First-principles data

DFT-PBE gives N_O in LiCuAg6O4 (No. 5) (1 in 8) a total spin moment per cell of 0.999 μB and a maximum local spin moment of 0.277 μB.

DFT (LDA) predicts that SnCSi6 (P-42m) has a volume per atom of 18 Å³/atom.

optB88-vdW gives Si_N (site 1 of 2) in BN (boron nitride) (No. 187) (1 in 24) a computed max. energy gap near EF of 1.923 eV and a computed highest occupied to lowest unoccupied eigenvalue gap of 0.634 eV. Measurements on undoped BN (P-6m2) find an optical gap of 6.04 eV (deep-UV cryogenic micro-photoluminescence of the exciton).

DFT-PBE gives the (11-20) surface plane of Sr2NF (strontium nitride fluoride) (No. 166) (3.8 Å film) a γ_surf of 0.7 J m⁻².